Calculated properties

Q: What does HSE06 give for TiO2 (space group Fd-3m) (P = 3 GPa)?
A: The theoretical minimum direct energy gap is 4.778 eV.
Measurements on TiO2 (anatase, I41/amd) at ambient pressure find a smallest direct gap of 3.98 eV (experiment quoted from earlier work).

Q: What does EAM (force field) give for Co3Pt3Fe2 (space group P4mm) ((001) in-plane biaxial strain of +1.6%)?
A: The volume per atom is 12.3 Å³ per atom.

Task: estimate the PBE+U result for a two-dimensional (2D) nanosheet of MoWTe4 (remark: without LO-TO splitting).
Answer: highest Γ-point phonon frequency 276 cm-1

Q: What does LDA give for MoRu (space group P-6m2) (-2% uniaxial strain along [11-20])?
A: The DOS within ~0.2 eV of EF is 0.872 states/eV per atom and the average Fermi velocity is 5.229 10⁵ m/s.